We ran hybrid DFT (HSE06) on CaMgS2 in R-3m and found that its calculated Eg (direct) is 4.68 eV, its ρ_calc is 2.63 g/cm3 and its signed distance to the hull of all other phases (positive above) is 30 meV/atom.

When cubic perovskite BaSnO3 is calculated with hybrid DFT (HSE06), the calculated Eg (direct) is 3.05 eV and the calculated fundamental gap including spin–orbit effects is 2.61 eV. As measured, it has a smallest direct gap of 3.57 eV (cubic perovskite, single crystal, 300 K, STEM-EELS) and a band gap of 3.1 eV (perovskite).

We ran hybrid DFT (HSE06) on orthorhombic Sc2Mo3O12 and found that its calculated Eg (direct) is 5.25 eV.

We ran hybrid DFT (HSE06) on orthorhombic LaFeO3 in Pnma and found that its calculated Eg (direct) is 3.64 eV, its ρ_calc is 6.65 g/cm3 and its signed distance to the hull of all other phases (positive above) is -57 meV/atom. Measurements on it find a density of 6.631 g/cm³ (perovskite, from unit-cell volume).

When Ca3PbTe4 in Cmmm is calculated with hybrid DFT (HSE06), the calculated Eg (direct) is 2.79 eV and the calculated fundamental gap including spin–orbit effects is 2.18 eV.

When Lu6In5GaO18 in Cm is calculated with r2SCANh, the calculated Eg (direct) is 3.42 eV, the ρ_calc is 8.34 g/cm3 and the signed distance to the hull of all other phases (positive above) is 28 meV/atom.

We ran hybrid DFT (HSE06) on La2MoO6 in I-42m and found that its calculated Eg (direct) is 5.12 eV. When it is measured, the band gap is 3.65 eV (powder, absorption edge from reflection spectrum).

We ran hybrid DFT (HSE06) on alpha-AgSbS2 in C2/c and found that its calculated Eg (direct) is 2.28 eV and its calculated fundamental gap including spin–orbit effects is 2.09 eV. Experiment gives it a band gap of 1.7 eV (miargyrite).

We ran hybrid DFT (HSE06) on Rb2Sn3O7 in Pnma and found that its calculated Eg (direct) is 3.51 eV.

We ran hybrid DFT (HSE06) on Ba5PbMo4O18 in C2 and found that its calculated Eg (direct) is 4.19 eV, its calculated fundamental gap including spin–orbit effects is 4.09 eV, its ρ_calc is 6.15 g/cm3 and its signed distance to the hull of all other phases (positive above) is 74 meV/atom.

When zincblende AlAs in F-43m is calculated with DFT (r2SCAN), the calculated Eg (direct) is 2.63 eV. Measurements on it find a smallest direct gap of 3.1 eV (zincblende, low temperature).

When CaNbO4 in P21/c is calculated with hybrid DFT (HSE06), the calculated Eg (direct) is 4.32 eV, the calculated fundamental gap including spin–orbit effects is 4.22 eV, the ρ_calc is 4.44 g/cm3 and the signed distance to the hull of all other phases (positive above) is 93 meV/atom.

When InGaN2 in Pmc21 is calculated with hybrid DFT (HSE06), the calculated Eg (direct) is 1.63 eV, the ρ_calc is 6.64 g/cm3 and the signed distance to the hull of all other phases (positive above) is 70 meV/atom. Experiment gives In0.5Ga0.5N (alloy, wurtzite, P63mc) a band gap of 1.75 eV (film, 295 K, optical absorption).

When ilmenite-type MnVO3 in P-1 is calculated with r2SCAN+U, the calculated Eg (direct) is 1.33 eV.

When Na4Sn3S8 in C2/c is calculated with hybrid DFT (HSE06), the calculated Eg (direct) is 2.85 eV and the calculated fundamental gap including spin–orbit effects is 2.76 eV.

When CaCo3V4O12 in P1 is calculated with r2SCAN+U, the calculated Eg (direct) is 0.90 eV.

When V4O7 in P-1 is calculated with r2SCANh, the calculated Eg (direct) is 1.07 eV, the ρ_calc is 4.75 g/cm3 and the signed distance to the hull of all other phases (positive above) is -2 meV/atom. As measured, it has a band gap of 0.15 eV.

We ran DFT (r2SCAN) on NbSbO4 in Pbcn and found that its calculated Eg (direct) is 2.96 eV. Experimentally, NbSbO4 (Pna21) has a band gap of 3.1 eV (powder).

We ran hybrid DFT (HSE06) on Cu2ZnAlF7 in Imma and found that its calculated Eg (direct) is 2.22 eV.

We ran hybrid DFT (HSE06) on Ca3MgTe4 in Cmmm and found that its calculated Eg (direct) is 2.40 eV.

We ran hybrid DFT (HSE06) on SrBe(PO4)F in P21/c and found that its calculated Eg (direct) is 8.19 eV.

We ran hybrid DFT (HSE06) on In2GaAs3 in I-4m2 and found that its calculated Eg (direct) is 0.59 eV and its calculated fundamental gap including spin–orbit effects is 0.46 eV.

We ran hybrid DFT (HSE06) on RbSH in I4/m and found that its calculated Eg (direct) is 4.61 eV and its calculated fundamental gap including spin–orbit effects is 4.61 eV.

We ran hybrid DFT (HSE06) on BaGa2SiSe6 in P1 and found that its calculated Eg (direct) is 3.29 eV and its calculated fundamental gap including spin–orbit effects is 3.07 eV. As measured, BaGa2SiSe6 (alloy, R3) has a band gap of 2.88 eV. As measured, BaGa2SiSe6 (trigonal, R3) has a band gap of 2.88 eV.

When MgZn2P2 in P-3m1 is calculated with hybrid DFT (HSE06), the calculated Eg (direct) is 2.16 eV.

When CsLuZnS3 in Cmcm is calculated with hybrid DFT (HSE06), the calculated Eg (direct) is 3.74 eV.

We ran HSEsol on Tl3HgBr5 in I4/mcm and found that its calculated Eg (direct) is 2.66 eV, its calculated fundamental gap including spin–orbit effects is 2.49 eV, its ρ_calc is 7.07 g/cm3 and its signed distance to the hull of all other phases (positive above) is 17 meV/atom.

We ran r2SCANh on CsCdAuS2 in Cmme and found that its calculated Eg (direct) is 3.50 eV, its ρ_calc is 5.85 g/cm3 and its signed distance to the hull of all other phases (positive above) is -12 meV/atom.

When InCrO3 in Pnma is calculated with hybrid DFT (HSE06), the calculated Eg (direct) is 3.33 eV.

We ran hybrid DFT (HSE06) on Al2GeTe in Pna21 and found that its calculated Eg (direct) is 1.65 eV, its calculated fundamental gap including spin–orbit effects is 1.52 eV, its ρ_calc is 3.94 g/cm3 and its signed distance to the hull of all other phases (positive above) is 7 meV/atom.

We ran hybrid DFT (HSE06) on Ag2BeGeS4 in I-4 and found that its calculated Eg (direct) is 2.70 eV, its calculated fundamental gap including spin–orbit effects is 2.69 eV, its ρ_calc is 4.45 g/cm3 and its signed distance to the hull of all other phases (positive above) is -2 meV/atom.

When Mn7Si3O14 in P21 is calculated with hybrid DFT (HSE06), the calculated Eg (direct) is 2.20 eV.